[PW91] zinc-blende boron monophosphide (F-43m), +0.8% equibiaxial strain in (001): volume = 11.9 Å³ per atom; vs measured: unstrained BP (F-43m): volume = 11.68 Å³/atom (diffraction)